{"formula": "Mo4S4SeTe3", "sg": "#8", "case": "biaxial ε∥ = +0.8%, (100) plane", "xc": "PBE+D3(BJ)", "a [Å]": 26.37, "b-axis length [Å]": 3.315, "length of lattice vector c [Å]": 5.725, "density [g/cm3]": 6.615, "mean nearest-neighbour distance [Å]": 2.496, "distance from tellurium to the closest atom in its first coordination shell [Å]": 2.690}
{"formula": "Mo2ReS6", "sg": "#156", "xc": "PBE+D3(BJ)", "a [Å]": 3.158, "length of lattice vector c [Å]": 17.86, "density [g/cm3]": 6.140, "mean nearest-neighbour distance [Å]": 2.398, "distance from rhenium to the closest atom in its first coordination shell [Å]": 2.388, "longest center-to-vertex distance in the Re coordination polyhedron [Å]": 2.397}
{"formula": "NaCuO", "sg": "I4/mmm", "case": "-2.4% biaxial strain in the (001) plane", "xc": "PBE", "a [Å]": 8.677, "length of lattice vector c [Å]": 4.822, "density [g/cm3]": 3.752, "mean nearest-neighbour distance [Å]": 1.999, "distance from sodium to the closest atom in its first coordination shell [Å]": 2.331, "longest center-to-vertex distance in the Na coordination polyhedron [Å]": 2.420, "expt.": "unstrained NaCuO (I4/mmm): a = 8.87, c = 4.67 Å (diffraction)"}
{"formula": "In4Te2SeS", "sg": "#119", "case": "biaxial ε∥ = +3%, (001) plane", "xc": "PBEsol", "a [Å]": 6.151, "length of lattice vector c [Å]": 11.60, "density [g/cm3]": 6.246, "mean nearest-neighbour distance [Å]": 2.821, "distance from tellurium to the closest atom in its first coordination shell [Å]": 3.009, "longest center-to-vertex distance in the Te coordination polyhedron [Å]": 3.098}
{"formula": "L12 VRh3", "xc": "PBEsol", "a [Å]": 3.765, "density [g/cm3]": 11.19, "mean nearest-neighbour distance [Å]": 2.662, "distance from vanadium to the closest atom in its first coordination shell [Å]": 2.662, "longest center-to-vertex distance in the V coordination polyhedron [Å]": 2.662, "expt.": "a = 3.795 Å (L1_2)"}
{"formula": "La2O2Te", "sg": "I4/mmm", "case": "+1% biaxial strain in the (001) plane", "xc": "PBE", "a [Å]": 4.177, "length of lattice vector c [Å]": 13.10, "density [g/cm3]": 6.357, "mean nearest-neighbour distance [Å]": 2.643, "distance from tellurium to the closest atom in its first coordination shell [Å]": 3.622, "longest center-to-vertex distance in the Te coordination polyhedron [Å]": 4.451, "expt.": "unstrained La2O2Te (I4/mmm): a = 4.119, c = 13.085 Å (powder X-ray diffraction)"}
{"formula": "GeSnO4", "sg": "#164", "case": "pressure: 2 GPa", "xc": "PBE", "a [Å]": 5.866, "length of lattice vector c [Å]": 9.939, "density [g/cm3]": 2.863, "mean nearest-neighbour distance [Å]": 1.805, "mean distance d_avg of the 4 nearest atoms from the Sn site [Å]": 1.886}
{"formula": "Zr4WC5", "sg": "#166", "case": "uniaxially strained by -1.2% along [0001]", "xc": "PBEsol", "a [Å]": 3.259, "length of lattice vector c [Å]": 39.37, "density [g/cm3]": 8.373, "mean nearest-neighbour distance [Å]": 2.279, "distance from tungsten to the closest atom in its first coordination shell [Å]": 2.209, "longest center-to-vertex distance in the W coordination polyhedron [Å]": 2.209}